Simulation summary

MACE-MPA-0 (machine-learned potential) run on NiV2 [Fm-3m] finished: E_f = 0.45 eV atom⁻¹
r2SCAN run on LaYAl2O6 [R32] finished: unit cell dimension a = 5.317 Å, lattice parameter c = 12.90 Å, density ρ = 5.959 g/cm^3, nearest-neighbor distance averaged over all atoms = 1.988 Å, minimum distance from Al to its nearest neighbors = 1.888 Å, maximum first-shell Al–neighbour separation r_max = 1.910 Å
PBE run on Sr3ScNbO7 [I4mm] finished: harmonic mean of the directional hole effective masses = 1.536 mₑ
PW91 run on Ga4Al2P3Sb3 [P-4m2] (remark: doubtful: the gap is so narrow that the bands may be inverted) finished: conduction-band effective mass = 0.05 mₑ
r2SCAN run on SrAl2Si2 [P-3m1], at p = 1 GPa finished: relative volume change = -1.507 %
SCAN run on ordered AlP0.5Sb0.5 [R3m] (remark: doubtful: it includes the strain energy of another functional's geometry) finished: E_f = -0.38 eV atom⁻¹
PET-OMAD-S (machine-learned potential) run on σ-Ta2Al, at p = 7.5 GPa finished: V/N = 16.0 Å^3/atom
PET-MAD-S 1.6 (machine-learned potential) run on ZrAlB4 [Pmmm], (001) plane strained biaxially by +1% finished: strain energy = 2.270 meV per atom, average in-plane stress (tensile positive) = 3.715 GPa
CHGNet 0.3.0 (machine-learned potential) run on fcc gold finished: V/N = 18.2 Å^3/atom [observed: volume = 16.88 Å³/atom (293 K, diffraction)]
PBE run on ordered GeSn1.5Si0.5N4 [Pm], (100) plane strained biaxially by -1.5% finished: conduction-band effective mass = 0.20 mₑ
LDA run on TiNiCo2Si2 [P2_1/c], +1.2% shear deformation between [100] and [010] finished: electronic DOS in a window of about ±0.4 eV centered on the Fermi energy = 0.755 states/eV per atom
PBE run on IrNi7Ge2Si6 [Pm] finished: electronic DOS in a window of about ±0.4 eV centered on the Fermi energy = 0.300 states/eV per atom
PBE run on Cu2Co3Ni3 [R-3m], at p = 5 GPa finished: electronic DOS in a window of about ±0.2 eV centered on the Fermi energy = 1.292 states/eV per atom, spin polarization around the Fermi energy = -75.80 %, largest atomic spin magnetic moment = 1.825 μB
PBEsol run on B1 zinc oxide finished: density ρ = 6.923 g/cm^3, nearest-neighbor distance averaged over all atoms = 2.137 Å, unit cell dimension a = 4.274 Å, min. NN distance for Zn = 2.137 Å [observed: density = 6.91 g/cm³ (rock salt), a = 4.28 Å (NaCl type)]
PBEsol run on WVO4 [Pnc2] finished: net spin moment = 0.28 Bohr magnetons per atom
PBE run on Li2CuTeS3I [Cm], (010) plane strained biaxially by -1% finished: conduction-band effective mass = 0.36 mₑ